| formula | space group | system | functional | remark | volume [Å³/atom] | measured |
|---|---|---|---|---|---|---|
| high-pressure uranium trioxide | - | - | r2SCAN meta-GGA | - | 13.5 | UO3 (Pm-3m): volume 18.06 Å³/atom (diffraction) |
| hexagonal CaSb | P6$_3$/mmc, No. 194 | +4.5% (0001) biaxial strain | LAK | doubtful: the k-mesh, or the interpolation on it, may be too coarse | 35.9 | - |
| trigonal Ag$_2$Se (silver selenide) | P$\bar{3}$m1, No. 164 | - | GGA-PBEsol | - | 19.5 | Ag2Se (P212121): volume 19.86 Å³/atom (290 K, diffraction) |
| Ga7N5P2 | I-4m2 | +2% uniaxial strain along [001] | GGA-PBEsol | - | 13.6 | - |
| orthorhombic ordered Hg$_{0.8}$Zn$_{0.2}$Se$_{0.8}$Te$_{0.2}$ | Imm2, No. 44 | -1% (001) biaxial strain | r2SCAN meta-GGA | - | 29.2 | - |
| orthorhombic NaB$_6$C | Amm2, No. 38 | +3% (001) biaxial strain | r2SCAN meta-GGA | - | 8.5 | - |
| trigonal ordered TaSnS$_{3.5}$Se$_{0.5}$ | P3m1, No. 156 | 1 GPa | rVV10 | - | 21.6 | - |
| monoclinic In$_5$Ag$_2$ | C2/m, No. 12 | - | AM05 | - | 22.6 | - |
| Cu3NiTe4 | P-43m | - | r2SCAN+rVV10 | - | 23.1 | - |
| orthorhombic Si (silicon) | Cmcm, No. 63 | - | r2SCAN+rVV10 | - | 15.8 | Si (Fd-3m): volume 20.02 Å³/atom (298 K, diffraction) |
| tetragonal IrLaGe$_3$ | I4mm, No. 107 | - | PET-OMAD-S (machine-learned potential) | - | 19.5 | - |
| PbGeTe6 | P4/mmm | +0.8% biaxial strain in the (110) plane | MACE-MPA-0 (machine-learned potential) | - | 32.4 | - |
| triclinic C$_{18}$H$_{10}$Cl$_2$O$_2$Se$_2$ | P$\bar{1}$, No. 2 | - | r2SCAN+D3(BJ) | - | 11.3 | - |
| monoclinic Nb$_2$Ta$_2$Ti$_2$C$_3$ | C2/m, No. 12 | - | GGA-PBEsol | - | 13.4 | - |
| PbCdSn4S6 | P2/m | - | MACE-MPA-0 (machine-learned potential) | - | 24.7 | - |
| trigonal ZnCd$_5$Se$_5$Te | P3, No. 143 | - | GGA-PBEsol | - | 28.1 | - |